We ran HSE06@PBE on LiNbO3-type ZnSnO3 (space group R3c, rhombohedral) and found that its calculated smallest direct gap is 3.061 eV. In the lab, ZnSnO3 (R3c) shows a band gap of 3.4 eV.
When pyrite-type RhSe2 (space group Pa-3, cubic) is calculated with DFT-r2SCAN, the calculated VBM–CBM gap is 0.0 eV. Experimentally, RhSe2 (phase not stated) has an optical gap of 0.6 eV (300 K, direct).
We ran DFT (LDA) on trigonal In3Al3N4Sb2 (space group P3m1, trigonal) and found that its formation energy per atom is -0.2 eV per atom.
When trigonal Cr2NbMoN4 (space group P3m1, trigonal) ((0001) biaxial strain, ε = +0.5%) is calculated with PET-OMat-S (machine-learned potential), the average volume per atom is 10 Å3/atom.
We ran revPBE on trigonal Cu2ScAlO4 (space group P-3m1, trigonal) (remark: without LO-TO splitting) and found that its maximum zone-center phonon frequency (no LO-TO splitting) is 723 cm⁻¹.
We ran DFT (LDA) on SiO2 (space group P6222) and found that its formation energy per atom is -3.1 eV per atom. In experiments on SiO2 (α-tridymite), the formation enthalpy is -909.06 kJ/mol (298 K).
We ran DFT-PBEsol on HfZrSi3Ge (space group Cm) (on the lattice of HfTiSi3Ge) and found that its calculated VBM–CBM gap is 0.0 eV.
We ran DFT (LDA) on B6N5As (space group Cm) (at 12 GPa) and found that its calculated smallest direct gap is 1.198 eV.
We ran DFT-r2SCAN on a sheet of HfSnSe4 and found that its electron work function is 6.0 eV.
We ran PET-OMAD-S (machine-learned potential) on orthorhombic ordered Si0.5Ge0.5 (space group Pmma, orthorhombic) (remark: without LO-TO splitting) and found that its maximum zone-center phonon frequency (no LO-TO splitting) is 477 cm⁻¹. Experiment gives Si0.5Ge0.5 (diamond-type random alloy, Fd-3m) a highest zone-centre phonon of 490 cm⁻¹ (film, 300 K, Raman scattering).
We ran BLYP on a two-dimensional (2D) nanosheet of TiSSe (in-plane strain: +2.4%, biaxial) (remark: doubtful) and found that its EA is 5.0 eV.
We ran LAK on ZrTiSi4 (space group Amm2) and found that its density of states N(E) averaged over approximately EF ± 0.2 eV is 0.205 states/eV per atom.